First-principles data

In experiments on ZnS (P63mc), the volume is 19.81 Å³/atom (diffraction). According to WC, wurtzite ZnS has a cell volume per atom of 19 A^3/atom.

As measured, Lu (P63/mmc) has a volume of 29.50 Å³/atom (diffraction). According to r2SCAN, hexagonal close-packed Lu has a cell volume per atom of 29 A^3/atom.

At the PET-OMat-S (machine-learned potential) level, the Ag-In compound AgIn [P3m1, trigonal] shows a cell volume per atom of 22 A^3/atom.

Experimentally, Si (Fd-3m) has a volume of 20.02 Å³/atom (300 K, diffraction). At the RPBE level, diamond cubic Si shows a cell volume per atom of 21 A^3/atom.

Experimentally, KZnAs (P63/mmc) has a volume of 26.43 Å³/atom (diffraction). At the PET-OMat-S (machine-learned potential) level, potassium zinc arsenide (KZnAs) [P63/mmc, hexagonal] shows a cell volume per atom of 27 A^3/atom.

Experiment gives Li2Te (Fm-3m) at ambient pressure a volume of 22.93 Å³/atom (diffraction). According to PET-OMat-S (machine-learned potential), antifluorite Li2Te (P = 1.5 GPa) has a cell volume per atom of 22 A^3/atom.

Measurements on LuS (Fm-3m) find a volume of 19.21 Å³/atom (diffraction). At the WC level, B1 LuS shows a cell volume per atom of 19 A^3/atom.

In the lab, HgAl2Se4 (I-4) shows a volume of 24.99 Å³/atom (diffraction). According to PET-OMAD-S+D3(BJ) (machine-learned potential), defect chalcopyrite HgAl2Se4 has a cell volume per atom of 24 A^3/atom.

When SrHCl (P4/nmm) is measured, the volume is 19.50 Å³/atom (diffraction). At the LDA level, SrHCl [P4/nmm, tetragonal] shows a cell volume per atom of 18 A^3/atom.

Experiment gives LaMg2 (Fd-3m) a volume of 28.14 Å³/atom (diffraction). According to r2SCAN, C15 LaMg2 has a cell volume per atom of 28 A^3/atom.

At the PBE level, the Ti-Al compound TiAl [P-3m1, trigonal] shows a cell volume per atom of 17 A^3/atom.

Experimentally, unstrained Pt (Fm-3m) has a volume of 15.09 Å³/atom (diffraction). At the PBEsol level, fcc Pt (-3% (001) biaxial strain) shows a cell volume per atom of 15 A^3/atom.

According to PET-OMAD-S (machine-learned potential), Al3InSb4 [P-43m] has a cell volume per atom of 30 A^3/atom.

Measurements on Ag (P63/mmc) at ambient pressure find a volume of 17.81 Å³/atom (diffraction). At the SCC-DFTB (tight binding) level, hcp Ag [P63/mmc] (at 1.5 GPa) shows a cell volume per atom of 19 A^3/atom.

According to PET-OMat-S (machine-learned potential), GeSi3 [P3m1] (-1.6% biaxial strain in the (0001) plane) has a cell volume per atom of 21 A^3/atom.

Measurements on LaMg (Pm-3m) find a volume of 31.29 Å³/atom (diffraction). According to PBEsol, CsCl-type LaMg has a cell volume per atom of 30 A^3/atom.

According to LDA, rubidium yttrium telluride (RbYTe2) [R-3m, rhombohedral] has a cell volume per atom of 35 A^3/atom.

According to PBE, zinc mercury selenide (Zn3HgSe4) [P-43m, cubic] has a cell volume per atom of 25 A^3/atom.

At the rVV10 level, NbVN2 [P-6m2] shows a cell volume per atom of 10 A^3/atom.

As measured, unstrained LaIrSi3 (I4mm) has a volume of 18.04 Å³/atom (diffraction). At the r2SCAN level, lanthanum iridium silicide (LaIrSi3) [I4mm, tetragonal] (+2% (001) biaxial strain) shows a cell volume per atom of 19 A^3/atom.

Measurements on LiRhGa2 (Fm-3m) find a volume of 13.55 Å³/atom (diffraction). According to LDA, LiRhGa2 [Fm-3m] has a cell volume per atom of 13 A^3/atom.

In experiments on TiRu (Pm-3m), the volume is 14.42 Å³/atom (diffraction). According to PBEsol, B2 TiRu [Pm-3m] has a cell volume per atom of 14 A^3/atom.

According to r2SCAN, cadmium lead selenide (CdPbSe2) [P-4m2, tetragonal] has a cell volume per atom of 34 A^3/atom.

At the r2SCAN level, the Ta-Mo compound TaMo [P4/nmm, tetragonal] (2:2 superlattice) shows a cell volume per atom of 17 A^3/atom.

When ScN (Fm-3m) is measured, the volume is 10.94 Å³/atom (diffraction). At the PBE level, rock-salt ScN shows a cell volume per atom of 11 A^3/atom.

Experimentally, ZnF2 (P42/mnm) at ambient pressure has a volume of 11.55 Å³/atom (diffraction). According to PBE, rutile ZnF2 [P42/mnm, tetragonal] (P = 8 GPa) has a cell volume per atom of 11 A^3/atom.

At the PBEsol level, Mg4SiGe [P4/mmm, tetragonal] shows a cell volume per atom of 21 A^3/atom.

At the SevenNet-0 (machine-learned potential) level, Li8I7Cl [Fm-3m, cubic] shows a cell volume per atom of 26 A^3/atom.

According to rev-vdW-DF2, thallium bismuth telluride (TlBiTe2) [C2/m, monoclinic] has a cell volume per atom of 36 A^3/atom.

As measured, SiC (P63mc) has a volume of 10.34 Å³/atom (diffraction). According to PBEsol, wurtzite SiC has a cell volume per atom of 10 A^3/atom.

Experiment gives CaC2 (P-1) at ambient pressure a volume of 16.32 Å³/atom (diffraction). At the PET-OMAD-S+D3(BJ) (machine-learned potential) level, tetragonal CaC2 (P = 5 GPa) shows a cell volume per atom of 14 A^3/atom.

According to AM05+U, MgZnO2 [P4/mmm] has a cell volume per atom of 9 A^3/atom.